At the r2SCAN+D3(BJ)-ATM level, AlB2-type zirconium boride shows a volume of 10.2 Å³ per atom. In experiments on it, the volume is 10.18 Å³/atom (diffraction). According to MACE-MPA-0 (machine-learned potential), inverse perovskite Er₃InN has a volume of 21.7 Å³ per atom. In the lab, it shows a volume of 21.25 Å³/atom (diffraction).